First-principles data

| formula | symmetry | functional | remark | result | experiment |
|---|---|---|---|---|---|
| Rb2MgGaSb2 | Ibam | r2SCAN+rVV10 | - | average Bader volume of Rb 31.5 Å^3; average Bader volume of Mg 8.4 Å^3; average Bader volume of Ga 22.2 Å^3; average Bader volume of Sb 53.1 Å^3 | - |
| MgPd5Al2 | Pbam | r²SCAN | - | ratio of absorption cross-section to particle volume for a small sphere suspended in water at wavelengths of 400 to 700 nm 21 μm²/μm³; ratio of absorption cross-section to particle volume for a small sphere suspended in water at wavelengths of 700 to 1350 nm 3.6 μm²/μm³ | - |
| LaMg6Ag4 | P-6m2 | r²SCAN | - | 450 nm reflectance 59 %; 550 nm reflectance 65 %; 633 nm reflectance 74 %; 650 nm reflectance 74 % | - |
| FePd3 | R-3m | r²SCAN | - | bulk modulus K 178 GPa | FePd3 (atomically ordered cubic (Cu3Au type), Pm-3m): bulk modulus 183 GPa (high-pressure powder neutron diffraction) |
| NiPd2Sn6 | P21/c | r²SCAN | - | heat of formation -0.18 eV per atom | - |
| Pt2GaSi | P21/m | r²SCAN | metallic, and in good metals electrons carry most of the heat | B/G 2.57; longitudinal elastic wave velocity (v_l) 4.45 km s⁻¹; speed of sound (transverse waves) 2.25 km s⁻¹; average sound velocity 2.52 km s⁻¹; T_Debye 302 K; theoretical minimum κ_L 0.80 W/m-K | - |
| carbon | P63/mmc | r2SCAN+rVV10 | - | imaginary part of the interband dielectric function at 3 eV 5.2; imaginary part of the interband dielectric function at 5 eV 3.5 | - |
| CsK2AlF6 | P21/c | r²SCAN | - | energy separation between the two highest valence bands 0.00 eV | - |
| lithium hexafluoroniobate | R-3 | r²SCAN | - | energy separation between the two highest valence bands 0.00 eV | - |
| Zr2W2C3 | C2/m | r²SCAN | - | real part of the dielectric function at 633 nm 6.2; imaginary part of the dielectric function at 633 nm 15 | - |
| ZrIrAl | Pnma | r²SCAN | - | 450 nm reflectance 50 %; 550 nm reflectance 51 %; 633 nm reflectance 53 %; 650 nm reflectance 54 % | - |
| AgAlSe2 | P-4m2 | r2SCAN+rVV10 | - | electron effective mass in the ab plane 0.15 m₀; electron effective mass m_e* along the c direction 0.21 m₀ | - |
| NaBrF6 | C2/m | r2SCAN+rVV10 | - | m*_DOS,h 11 m₀; effective density of states in the valence band at 300 K 8.7e+20 per cm³; energy separation between the two highest valence bands 1.42 eV | - |
| α-La3Al11 | - | r²SCAN | - | CIE 1976 lightness 83; CIELAB a* 1; CIELAB yellow-blue coordinate b* -1; C* 1 | - |
| MgGa | P4/mmm | r²SCAN | - | electric field gradient V_zz at Mg 0.08 ×10²¹ V/m²; magnesium electric field gradient (EFG) asymmetry parameter 0.00; magnitude of e²qQ/h at the Mg site 0.363 MHz; max. NQR freq. (Mg) 0.109 MHz; electric field gradient V_zz at Ga -3.38 ×10²¹ V/m²; gallium electric field gradient (EFG) asymmetry parameter 0.00 | - |
| Ti6SnBi2 | P-62m | r²SCAN | - | heat of formation -0.20 eV per atom | - |
| Fe10AlB3 | Fm-3m | r²SCAN | - | average Bader volume of Fe 11.6 Å^3; average Bader volume of Al 8.3 Å^3; average Bader volume of B 8.9 Å^3 | - |
| La2Ni3AuSi4 | P-4m2 | r²SCAN | - | Ni–Si nearest-neighbor distance 2.36 Å; Au–Si nearest-neighbor distance 2.49 Å; La–Si nearest-neighbor distance 3.14 Å | - |
| NbAl | P21/m | r²SCAN | - | N(E_F) 0.50 per eV per atom | - |
| Mg2RhPt | Fm-3m | r²SCAN | - | ratio of absorption cross-section to particle volume for a small sphere suspended in water at wavelengths of 400 to 700 nm 21 μm²/μm³; ratio of absorption cross-section to particle volume for a small sphere suspended in water at wavelengths of 700 to 1350 nm 4.9 μm²/μm³ | - |
| Ruddlesden-Popper cesium tetrachlorocadmate | - | r2SCAN+rVV10 | - | electric field gradient V_zz at Cs -1.15 ×10²¹ V/m²; cesium electric field gradient (EFG) asymmetry parameter 0.00; magnitude of e²qQ/h at the Cs site 0.095 MHz; max. NQR freq. (Cs) 0.020 MHz; electric field gradient V_zz at Cd -3.98 ×10²¹ V/m²; cadmium electric field gradient (EFG) asymmetry parameter 0.00 | - |
| Cs2AuBrF8 | Immm | r2SCAN shifted to the HSE06 gap | - | energy at which direct absorption first reaches 1 per micrometre 6.09 eV; calculated excess of the optical onset over the energy gap 1.85 eV; energy at which direct absorption first reaches 10 per micrometre 6.24 eV; coefficient of direct absorption for 589 nm light 0.00 per μm; theoretical maximum power conversion efficiency of a 0.5 μm thick solar cell from direct absorption 0.0 % | - |
| C8H8Ag2N6O7S | Cc | r2SCAN+rVV10 | - | number of electrons in occupied 2p states per N atom 2.8; occupied N 2p band center relative to the valence band maximum -5.86 eV; number of electrons in occupied 1s states per H atom 0.6; occupied H 1s band center relative to the valence band maximum -6.70 eV; number of electrons in occupied 3p states per S atom 3.8; occupied S 3p band center relative to the valence band maximum -3.53 eV | - |
| Y2CoAgC | P4/mmm | r²SCAN | - | average interband ε₂ between 800 and 2500 nm 24 | - |